When Al₁₀MnTa (P312) is calculated with SCAN (remark: doubtful: it includes the strain energy of another functional's geometry), the enthalpy of formation is -0.1 eV atom⁻¹.
We ran PBEsol on CdHgO2 (P3m1) and found that its V/N is 17 Å^3/atom. In the lab, CdHgO2 (C2/m) shows a volume of 15.04 Å³/atom (diffraction).
When AsScSeTe₂ (R3m) is calculated with LDA, the minimum optical phonon frequency ω_min at the Γ point (imaginary modes negative) is 51.33 cm⁻¹.
We ran rev-vdW-DF2 on BePbS₂ (P3m1) and found that its electron effective mass m* is 0.48 m_0.
When InF₃ (R3̄c) (at 15 gigapascals) is calculated with PET-MAD-S 1.6 (machine-learned potential), the minimum optical phonon frequency ω_min at the Γ point (imaginary modes negative) is 21.85 cm⁻¹.
We ran PET-MAD-S 1.6 (machine-learned potential) on Zn₇SeSTe₅ (Cm) and found that its bulk modulus is 51 GPa.
We ran PBEsol on H₂InFeO₄ (Pm) and found that its unit-cell parameter a is 3.229 Å, its cell parameter along the b axis is 3.875 Å, its lattice parameter c is 6.461 Å, its theoretical density is 5.021 g/cm³, its avg. NN distance r_NN is 1.597 Å and its β (conventional cell) is 104.5 deg.
When SnGe3S4 (Pm) is calculated with LAK, the harmonic mean of the directional hole effective masses is 0.496 m_0.
We ran PBEsol on GaMg₂AgSe₄ (Pmn2₁) ((010) plane strained biaxially by +3.6%, remaining dimensions unchanged) and found that its electron effective mass m* is 0.13 m_0.
When AgW₃Ta (Cm) (uniaxially strained by -1% along [001]) is calculated with r²SCAN+rVV10 (remark: doubtful: the average over energy may be far from the value at the Fermi level itself, and can even change the other way), the density of states N(E) averaged over approximately E_F ± 0.2 eV is 0.621 states/eV per atom.
We ran PET-OMAD-S (machine-learned potential) on GaScN₂ (C2/m) and found that its V/N is 10 Å^3/atom.
We ran r²SCAN on SnSi2Ge3 (I-4m2) and found that its harmonic mean of the directional hole effective masses is 0.107 m_0.